| Crystal | Symmetry | System | expt. | Method | Remark | Result |
|---|---|---|---|---|---|---|
| TiAgCl6 | P-1 | - | - | PBEsol | - | enthalpy of formation -1.10 eV/atom |
| C3Si2Ti | P63mc | - | - | LDA | - | harmonic mean of the directional hole effective masses 0.747 m_e |
| BeCu2GeS4 | I-42m | - | - | HSE06 | - | theoretical E_g 1.71 eV |
| Al9NbTa2 | Fmmm | - | - | r²SCAN | - | enthalpy of formation -0.41 eV/atom |
| GeTa | Cmmm | - | - | r²SCAN | - | DOS within ~0.4 eV of E_F 0.620 states/eV per atom; maximum zone-centre vibrational frequency of the computational cell 261.5 1/cm |
| chalcopyrite GeSb2Zn | - | - | - | r²SCAN | - | average volume per atom 28.5 Å3/atom |
| Cu3NaS4Ti | P-43m | - | - | PET-OMat-S (machine-learned potential) | - | K_0 55 GPa |
| GaOSc3 | Pm-3m | - | - | BEEF-vdW | - | DOS within ~0.2 eV of E_F 0.649 states/eV per atom |
| Na2O5S2 | P21/m | - | - | PBEsol | - | Na–neighbour distance averaged over the 7 closest atoms 2.568 Å |
| Pb5Se4Te | R-3m | +2% (0001) biaxial strain, out-of-plane dimension fixed | - | SevenNet-0 (machine-learned potential) | - | E_strained − E_unstrained 6.595 meV/atom; average in-plane normal stress (+ tensile, − compressive) 1.690 GPa |
| HfIrCo4 | F-43m | - | - | vdW-DF-cx | - | DOS within ~0.2 eV of E_F 1.323 states/eV per atom; spin polarization ratio near the Fermi energy -65.66 %; largest atomic spin magnetic moment 1.403 Bohr magnetons |
| AuNTi3 | P63/mmc | - | - | PBEsol+DMFT | - | largest paramagnetic-state d-shell local moment at long times 0.178 Bohr magnetons; max. d-shell μ_inst 1.593 Bohr magnetons; mass enhancement factor 1.260 |
| RbInO2 | R-3m | - | - | HSE06 | - | theoretical lowest direct band-gap energy E_dir 3.779 eV |
| CdRh2Zn3 | Cmmm | - | - | SevenNet-l3i5 (machine-learned potential) | doubtful: it relaxed to a cell whose proportions differ from the given one's by over 8% | K_0 129 GPa |
| CaCdO6Sn2 | Imm2 | - | - | r²SCAN | doubtful | harmonic mean of the directional hole effective masses 1.982 m_e |
| CaMg3H4P4 | P2 | - | - | r²SCAN | doubtful: it relaxed to a cell whose proportions differ from the given one's by over 8% | harmonic mean of the directional hole effective masses 0.533 m_e; G_VRH 13.41 GPa; Young's modulus (Voigt–Reuss–Hill average) 34.81 GPa; ν_H 0.298; longitudinal sound velocity v_l (polycrystalline) 5.034 km/s |
| Cd2S2Se3Zn3 | Imm2 | (001)-plane biaxial strain: +1.5% | - | r2SCAN+D4 | - | theoretical lowest direct band-gap energy E_dir 1.542 eV |
| TiZr2Ru | I4/mmm | - | - | r²SCAN | - | average volume per atom 18.7 Å3/atom |
| AuCaHg3 | I4mm | - | - | PBEsol | - | minimum optical phonon frequency ω_min at the Γ point (imaginary modes negative) 34.96 1/cm |
| NiAuIn4 | P4/mmm | - | - | HSE06 | doubtful: it includes the strain energy of another functional's geometry | enthalpy of formation -0.23 eV/atom |
| K2LiTlCl6 | Fm-3m | - | - | PBEsol | - | minimum optical phonon frequency ω_min at the Γ point (imaginary modes negative) -63.49 1/cm; orientationally averaged electronic relative permittivity ε_r,∞ 3.326; direction-averaged n(0) 1.824; optical birefringence (extraordinary minus ordinary) 0.000 |
| MgSiN2 | R3m | - | - | PBEsol | - | average volume per atom 10.8 Å3/atom |
| AlN | F-43m | - | AlN (P63mc): thermal conductivity 285 W/(m K) (295 K) | PET-MAD-S 1.6 (machine-learned potential) | - | isotropic average of the lattice thermal conductivity tensor at 300 K 293.8 W/mK; Tr(κ_L)/3 at 300 K with zero isotopic mass variance 294.2 W/mK |
| Co6Ge2Si | P-62m | - | - | PBEsol+SOC | - | DOS within ~0.2 eV of E_F 1.364 states/eV per atom; largest atomic spin magnetic moment 0.890 Bohr magnetons; maximum on-site orbital magnetic moment (absolute value) 0.057 Bohr magnetons |
| B19 TiAu | Pmma | +1% biaxial strain in the (001) plane | unstrained TiAu (orthorhombic Pmma): ordered moment 0.15 μB (for Ti, neutron diffraction) | rVV10 | - | DOS within ~0.2 eV of E_F 0.955 states/eV per atom; Fermi velocity averaged over the Fermi surface 2.891 10⁵ m/s; spin polarization ratio near the Fermi energy 21.52 %; largest atomic spin magnetic moment 0.694 Bohr magnetons; E_strained − E_unstrained 1.735 meV/atom; average in-plane normal stress (+ tensile, − compressive) 1.741 GPa |
| GeNi2Sr | P63/mmc | - | - | PBEsol | - | average volume per atom 18.6 Å3/atom |
| Ag2Ga2S3Te | C2 | (001)-plane biaxial strain: -3% | - | PBEsol | without LO-TO splitting | top zone-centre optical mode 354 1/cm |
| F6MnPt | R-3 | +2% uniaxial deformation along [11-20] | - | HISS | - | net spin moment 0.00 Bohr magnetons per atom |
| As2BaCa2 | P-3m1 | - | - | r²SCAN | - | average volume per atom 33.0 Å3/atom |
| Au3C6LiNa2 | R32 | - | - | vdW-DF2 | - | average volume per atom 20.3 Å3/atom |
| TlSeS | P21/c | - | - | PBEsol | - | harmonic mean of the directional hole effective masses 0.434 m_e |
| MgPd2Zn | Cmmm | - | - | TM | - | enthalpy of formation -0.60 eV/atom |